Computed values

formula & space group & system & experimental value & functional & remark & result \\
\hline
AlMnMo & I4mm, No. 107 & - & - & r2SCAN & - & lowest zone-center optical phonon frequency (negative if imaginary) 240.0 cm^-1 \\
Br2INa & P6_3/mmc, No. 194 & - & - & MACE-MPA-0 (machine-learned potential) & without LO-TO splitting & highest-frequency Γ mode without LO–TO splitting 215 cm^-1 \\
BiCuO2 & P6_3/mmc, No. 194 & - & - & PET-OMat-S+D3(BJ) (machine-learned potential) & - & lowest zone-center optical phonon frequency (negative if imaginary) 20.12 cm^-1 \\
Ga4GeSb2Se & I-42m, No. 121 & - & - & PBEsol0 & - & calculated electronic band gap 1.3 eV \\
Ag3V & Pm-3m, No. 221 & keeping the VPd3 lattice & - & HSE06 & - & calculated electronic band gap 0.0 eV \\
YInP2O8 & I-4m2 & - & - & PBEsol & - & incompressibility 145 GPa \\
GeOTi2 & R3m, No. 160 & - & - & PBEsol & - & mean density of states in a window of roughly ±0.2 eV centred on E_F 0.623 states/eV per atom; ⟨v_F⟩ 2.666 10⁵ m/s; G_VRH 38.00 GPa; Hill-averaged Young's modulus 106.2 GPa; elastic constant C11 279.8 GPa; elastic constant C12 100.6 GPa \\
F6GaY & Fm-3m, No. 225 & under biaxial strain of -2% in the (001) plane & - & HSE06+BSE & - & binding energy of the lowest zero-momentum exciton 2.107 eV; energy of the lowest optically active exciton 7.474 eV; real part of the complex refractive index at 589 nm with excitonic effects 1.486 \\
InMgNO & Pmc2_1, No. 26 & - & - & r2SCAN & - & volume per atom 14 Å³/atom \\
C2Ta3 & P4/mbm, No. 127 & - & - & PET-OMat-S (machine-learned potential) & - & elastic constant C44 97.53 GPa; highest zone-center phonon frequency of the computed cell 541.4 cm^-1; isotropic Poisson ratio (VRH) 0.318; longitudinal acoustic velocity (polycrystalline average) 5.199 km s⁻¹; speed of sound (shear waves, polycrystal) 2.688 km s⁻¹; Debye temperature from elastic constants 388.6 K \\
GeLaZn & P-6m2, No. 187 & - & - & r2SCAN+SOC & - & volume per atom 23 Å³/atom \\
Cu2CoSiSe2Te2 & C2 & - & - & r2SCAN+rVV10 & not the ground state & maximum local spin moment 2.303 μB \\
AsLaS2 & Cm, No. 8 & - & - & PET-MAD-S 1.6+D3(BJ) (machine-learned potential) & - & lowest zone-center optical phonon frequency (negative if imaginary) 50.19 cm^-1 \\
Pt2SrYZn2 & P-3m1, No. 164 & - & - & revTPSS & - & heat of formation -0.7 eV/atom \\
SrGaAlS4 & P4/nbm & - & - & r2SCAN+D3(BJ)-ATM+SOC & - & calculated electronic band gap 3.1 eV \\
AlHfIrOs & F-43m, No. 216 & - & - & PET-OMAD-S (machine-learned potential) & without LO-TO splitting & highest-frequency Γ mode without LO–TO splitting 284 cm^-1 \\
Br4MgV & P2/m, No. 10 & - & - & SCAN0 & - & maximum local spin moment 2.696 μB \\
AgBa2Cd3 & R-3m, No. 166 & - & - & N12 & - & mean density of states in a window of roughly ±0.2 eV centred on E_F 0.868 states/eV per atom \\
Ca6S3SeTe2 & C2, No. 5 & - & - & PET-OMAD-S (machine-learned potential) & - & heat of formation -2.0 eV/atom \\
Se2Te2WZr & P3m1, No. 156 & - & - & rSCAN & - & calculated electronic band gap 0.0 eV \\
HfNbC2 & R3m & - & - & PBEsol & - & elastic constant C13 142.1 GPa; elastic constant C33 606.2 GPa; elastic constant C44 90.42 GPa; isotropic Poisson ratio (VRH) 0.282; longitudinal acoustic velocity (polycrystalline average) 6.582 km s⁻¹; speed of sound (shear waves, polycrystal) 3.624 km s⁻¹ \\
Cd3HgS2Te2 & P3m1 & at 6 GPa & - & Stillinger-Weber (force field) & without LO-TO splitting & highest-frequency Γ mode without LO–TO splitting 381 cm^-1 \\
ordered In0.5Ga0.5S & P3m1, No. 156 & - & - & rVV10 & - & elastic constant C13 13.96 GPa; elastic constant C33 39.84 GPa; elastic constant C44 10.38 GPa; isotropic Poisson ratio (VRH) 0.268 \\
AlBaO6SrTa & F-43m, No. 216 & - & - & PET-OMAD-S (machine-learned potential) & doubtful: the cell and its end members may not have kept one structure & formation energy referenced to the Fm-3m phases of Sr2AlTaO6 and Ba2AlTaO6 7.178 meV per atom \\
NaCl-type strontium selenide & - & - & volume 30.23 Å³/atom (diffraction) & r2SCAN+D3(BJ) & - & volume per atom 30 Å³/atom \\
Al2O11SiSn3 & P1, No. 1 & - & - & HSE06+D3(BJ) & - & directionally averaged hole effective mass (harmonic mean) 2.901 m_e; highest zone-center phonon frequency of the computed cell 1001 cm^-1 \\
Al2BrCuSe3 & Cm, No. 8 & - & - & LDA+U & - & relative permittivity ε_r (electronic contribution, averaged over directions) 5.872; direction-averaged n(0) 2.423 \\
Al4BGa3N8 & P3m1, No. 156 & - & - & PBEsol & - & conduction-band effective mass 0.28 m_e \\
Al2N3Sc & P3m1, No. 156 & at a pressure of 4 GPa & - & PBEsol & without LO-TO splitting & highest-frequency Γ mode without LO–TO splitting 785 cm^-1 \\
SrMg5Sb4 & P-3m1 & - & - & rMS-RPBEl & - & heat of formation -0.6 eV/atom \\
Ir2PtTi3 & P4/mmm, No. 123 & +2.4% biaxial strain parallel to (001), zero out-of-plane strain & - & HSE06 & without LO-TO splitting & highest-frequency Γ mode without LO–TO splitting 306 cm^-1 \\
ZrRuAuZn & I-4m2 & - & - & r2SCAN & - & volumetric mass density 11.58 g/cm³; average nearest-neighbour interatomic distance 2.809 Å; lattice parameter along the a axis 4.150 Å; unit-cell parameter c 7.571 Å; Ru-site bond length averaged over the 12 nearest neighbours 2.851 Å \\